Simulation summary

Formula & Space group & Case & experiment & Method & Remark & Result \\
\hline
KAg2PTe4 & No. 121 & - & - & optPBE-vdW & - & frequency of the lowest Γ-point optical mode (negative values denote imaginary frequencies) -26.53 cm⁻¹ \\
InGa2N3 & I-4m2 & +1.5% uniaxial strain along [001] & - & r2SCAN meta-GGA & - & ΔE vs. the undeformed cell 1.310 meV/atom; uniaxial stress (tension positive) 2.317 GPa \\
MgAu2ZnSn & No. 156 & - & - & AM05 & doubtful: it includes the strain energy of another functional's geometry & formation energy -0.29 eV/atom \\
ScGa2AlN4 & No. 111 & -2.4% biaxial strain parallel to (100), zero out-of-plane strain & - & PET-OMat-S (machine-learned potential) & - & ΔE vs. the undeformed cell 16.10 meV/atom; average in-plane stress (σ_xx + σ_yy)/2 (tensile > 0) -9.276 GPa \\
ZrSe & No. 129 & - & - & PET-OMat-S (machine-learned potential) & without LO-TO splitting & highest-frequency Γ mode without LO–TO splitting 200 cm⁻¹ \\
Ti2NbZn & No. 139 & - & - & DFT (PBEsol) & without LO-TO splitting & highest-frequency Γ mode without LO–TO splitting 276 cm⁻¹ \\
CoPdNi4 & P3m1 & - & - & DFT (PBEsol) & - & elastic modulus C13 129.1 GPa; elastic modulus C33 403.0 GPa; elastic modulus C44 84.36 GPa; largest atomic spin magnetic moment 1.756 Bohr magnetons; VRH Poisson's ratio 0.304; polycrystalline longitudinal elastic wave velocity v_l 6.019 km s⁻¹ \\
Zn2BiSbO6 & No. 148 & - & - & HSE06 hybrid DFT & - & calculated direct band gap 3.700 eV \\
In5AlAs2Sb4 & P3m1 & -2% biaxial strain in the (0001) plane & - & r2SCAN meta-GGA & - & a-axis length 4.395 angstrom; c-axis lattice parameter 22.26 angstrom; density ρ 5.520 g/cm^3; ⟨d_NN⟩ 2.684 angstrom; minimum distance from Al to its nearest neighbors 2.454 angstrom; d_max from Al to its first coordination shell 2.621 angstrom \\
Pd2AuCu3 & No. 123 & - & - & HSE06 hybrid DFT & without LO-TO splitting & highest-frequency Γ mode without LO–TO splitting 208 cm⁻¹ \\
CsAuTeSe2 & No. 15 & - & - & r2SCAN meta-GGA & - & Cs–neighbour distance averaged over the 9 closest atoms 3.836 angstrom \\
Pd3S2 & No. 155 & - & - & MACE-MPA-0 (machine-learned potential) & - & cell volume per atom 17.4 Å³ per atom \\
B20 RuGe & - & +1% axial strain along [110] at fixed cross-section & unstrained RuGe (B20 cubic, P213): band gap = 0.15 eV (ceramic, electrical resistivity) & SCAN+rVV10 & - & calculated energy band gap 0.19 eV \\
CaMg2NAs & P4/mmm & - & - & SCAN+rVV10 & - & cell volume per atom 16.9 Å³ per atom \\
LuScCS & No. 160 & - & - & MS-PBEl & - & formation energy -1.36 eV/atom \\
GaSi5 & No. 187 & - & - & HSE06 hybrid DFT & - & electronic density of states near the Fermi level (within about 0.2 eV) 0.349 states/eV per atom \\
niobium gallium carbide & No. 160 & - & - & SCAN & - & cell volume per atom 14.5 Å³ per atom \\
ScNbO4 & C2/m & - & ScNbO4 (monoclinic wolframite-type, P2/c): band gap = 4.8 eV (powder, UV-vis diffuse reflectance) & MS-PBEl & - & calculated direct band gap 4.080 eV \\
YFeB & No. 129 & - & - & DFT-LDA & - & electronic density of states near the Fermi level (within about 0.4 eV) 0.923 states/eV per atom \\
mercury selenide & No. 154 & -1.5% strain applied along the [1-100] axis & - & DFT (PBEsol) & - & frequency of the lowest Γ-point optical mode (negative values denote imaginary frequencies) 26.63 cm⁻¹ \\
wolframite-type nickel molybdate & - & (001) in-plane biaxial strain of -3% & unstrained NiMoO4 (P2/c): band gap = 1.7 eV (polycrystal, 295 K, optical reflectance edge) & HSE06 hybrid DFT & not the ground state & calculated energy band gap 2.76 eV \\
ScAsO3 & R3m & - & - & PET-MAD-S 1.6 (machine-learned potential) & - & frequency of the lowest Γ-point optical mode (negative values denote imaginary frequencies) 174.4 cm⁻¹; average lattice thermal conductivity at room temperature 10.11 W m⁻¹ K⁻¹; phonon thermal conductivity perpendicular to the c-axis at room temperature 11.61 W m⁻¹ K⁻¹; lattice thermal conductivity κ_L along c at room temperature 7.130 W m⁻¹ K⁻¹; isotropic average of the lattice thermal conductivity tensor at room temperature in the absence of isotopic disorder 10.12 W m⁻¹ K⁻¹ \\
Ba2Mg2CuAg & No. 74 & - & - & DFT (PBEsol) & - & electronic density of states near the Fermi level (within about 0.4 eV) 0.755 states/eV per atom; Hill-averaged shear modulus G_H 9.35 GPa; Hill-averaged Young's modulus 24.54 GPa; highest Γ-point phonon frequency of the simulation cell 235.8 cm⁻¹; ΔE_mix vs. P4/nmm BaMgCu and P4/nmm BaMgAg 4.569 meV/atom; VRH Poisson's ratio 0.313 \\
MgCdZnS3 & No. 8 & - & - & HSE06 hybrid DFT & - & calculated direct band gap 2.989 eV \\